Computed values

Compound & Space group & Case & Theory & Remark & Result & measured \\
\hline
KInH2S2 & Pm & - & DFT-PBEsol & - & volume per atom 20 Å³/atom & - \\
ordered Ge$_{0.25}$Si$_{0.75}$C & P3m1 & - & GLLB-SC & - & CBM effective mass 0.37 mₑ & - \\
Ga$_{5}$AlAs$_{6}$ & Pm & - & PET-OMat-S (machine-learned potential) & - & Hill-averaged shear modulus G$_{H}$ 38.82 GPa; modulus of elasticity (Hill average) 95.95 GPa & - \\
ordered NaAlSi$_{0.5}$Sn$_{0.5}$ & P4mm & - & PET-OMat-S (machine-learned potential) & - & lowest q = 0 optical phonon frequency ν$_{opt}$ (minus sign if imaginary) 74.94 cm⁻¹ & - \\
SnMoS$_{2}$Se$_{2}$ & P3m1 & - & rev-vdW-DF2 & - & E$_{f}$ -0.4 eV per atom & - \\
rutile MgF$_{2}$ & P4$_{2}$/mnm & +1.6% biaxial strain in the (001) plane, other dimensions held & GW (G0W0@PBE) & - & calculated VBM–CBM gap 10.9 eV & unstrained MgF2 (P42/mnm): band gap = 12.2 eV \\
ordered NiGe$_{0.5}$Si$_{0.5}$ & Pmc2$_{1}$ & +3% uniaxial strain along [100] & DFT-PBEsol & - & density of states within about 0.2 eV of the Fermi energy 0.257 states/eV per atom; energy difference ΔE with respect to the unstrained lattice 3.295 meV/atom; σ (uniaxial, tension positive) 2.958 GPa & - \\
cementite-type Ni$_{3}$C & - & - & DFT-PBEsol & - & volume per atom 9 Å³/atom & - \\
LaYTa$_{2}$O$_{8}$ & C2 & +1.5% biaxial strain in the (001) plane & DFT-PBE & - & volume per atom 14 Å³/atom & - \\
ordered AlTe$_{0.5}$Se$_{0.5}$ & R3m & +2.25% shear strain between [11-20] and [0001] & hybrid DFT (HSE06) & - & calculated VBM–CBM gap 1.6 eV & - \\
beta-Ge3N4 & P63/m & - & DFT-PBE & - & lowest q = 0 optical phonon frequency ν$_{opt}$ (minus sign if imaginary) 104.6 cm⁻¹; average high-frequency dielectric constant 5.201; directionally averaged long-wavelength refractive index 2.280 & Ge3N4 (Fd-3m): refractive index = 2.4 (Brillouin scattering combined with laser ultrasonics) \\
spinel CdAl2S4 & Fd-3m & - & DFT-PBEsol & - & lowest q = 0 optical phonon frequency ν$_{opt}$ (minus sign if imaginary) 96.40 cm⁻¹ & - \\
Na2PtC2 & P-3m1 & - & DFT-PBE & doubtful & hole conductivity effective mass (directional harmonic mean) 0.524 mₑ & - \\
HgTlAlTe4 & I-4 & - & PET-OMAD-S (machine-learned potential) & - & E$_{f}$ -0.2 eV per atom & - \\
MgNiF$_{4}$ & Cmmm & - & PET-OMat-S (machine-learned potential) & - & lowest q = 0 optical phonon frequency ν$_{opt}$ (minus sign if imaginary) 51.53 cm⁻¹ & - \\
BSb & F-43m & - & WC & - & hole conductivity effective mass (directional harmonic mean) 0.203 mₑ & - \\
calcite-type ScBO$_{3}$ & R$\bar{3}$c & - & revPBE & - & hole conductivity effective mass (directional harmonic mean) 1.775 mₑ & - \\
La2RuGaO6 & P4/mmm & - & MACE-MPA-0 (machine-learned potential) & - & E$_{f}$ -2.4 eV per atom & - \\
SiSn & R-3m & - & DFT (r2SCAN) & - & elastic stiffness coefficient c$_{13}$ 35.62 GPa; elastic stiffness coefficient c$_{33}$ 129.0 GPa; elastic stiffness coefficient c$_{44}$ 30.34 GPa; VRH Poisson's ratio 0.285; hardness (Vickers, empirical estimate) 4.253 GPa; v$_{L}$ (polycrystal) 4.565 km s⁻¹ & - \\
CaPbHf$_{2}$O$_{6}$ & P4mm & - & DFT-PBEsol & - & volume per atom 14 Å³/atom & - \\
h-ScN & P6$_{3}$/mmc & started as P63/mmc & GW (G0W0@PBE) & - & calculated VBM–CBM gap 1.5 eV & ScN (Fm-3m): band gap = 0.9 eV \\
AuHgPbAs$_{2}$ & Cm & on the lattice of AuHgPbP2 & PBEsol+D3 & - & density of states within about 0.2 eV of the Fermi energy 0.339 states/eV per atom & - \\
ScTeCl & - & sheet, +3% biaxial strain in its plane & HSEsol & - & calculated lowest direct bandgap 2.506 eV & - \\
V3PdCu3Mg & P4mm & - & PET-MAD-S 1.6 (machine-learned potential) & without LO-TO splitting & highest optical phonon frequency at Γ 358 cm⁻¹ & - \\
Sr$_{2}$CdReO$_{6}$ & Fm$\bar{3}$m & - & DFT-PBEsol & - & total magnetic moment per atom 0.1 μ_B/atom & - \\
PtNi$_{3}$Ge$_{2}$Si$_{2}$ & Pm & -1.5% biaxial strain in the (001) plane & DFT-PBEsol & - & density of states within about 0.2 eV of the Fermi energy 0.357 states/eV per atom & - \\
AgSbCl$_{4}$ & C2/m & - & vdW-DF-cx & - & calculated VBM–CBM gap 1.5 eV & - \\
FeNiHf$_{2}$O$_{6}$ & R3 & +4.5% biaxial strain in the (0001) plane & DFT-PBEsol & - & volume per atom 12 Å³/atom & - \\
3C-SiC & - & +1% uniaxial strain along [001] & GFN1-xTB (tight binding) & - & energy difference ΔE with respect to the unstrained lattice 0.864 meV/atom; σ (uniaxial, tension positive) 2.464 GPa & - \\
GeSnPCl & R3m & - & PET-OMat-S (machine-learned potential) & doubtful: it relaxed to a cell whose proportions differ from the given one's by over 8% & elastic stiffness coefficient c$_{44}$ 10.63 GPa & - \\
RhCd$_{2}$ & P4/mmm & - & DFT-PBEsol & - & density of states within about 0.2 eV of the Fermi energy 0.358 states/eV per atom; mean Fermi speed 7.440 10⁵ m/s; Hill-averaged shear modulus G$_{H}$ 46.36 GPa; modulus of elasticity (Hill average) 121.1 GPa; elastic stiffness coefficient c$_{11}$ 186.3 GPa; elastic stiffness coefficient c$_{12}$ 31.44 GPa & - \\
NaLuHf2O6 & Pmm2 & - & DFT-PBE & - & CBM effective mass 0.44 mₑ & - \\